perovskite GdScO3 / DFT-PBEsol (remark: without LO-TO splitting) / highest zone-center phonon frequency: 654 cm-1; vs expt.: highest zone-centre phonon = 669 cm⁻¹ (single crystal, polarized Raman scattering at room temperature)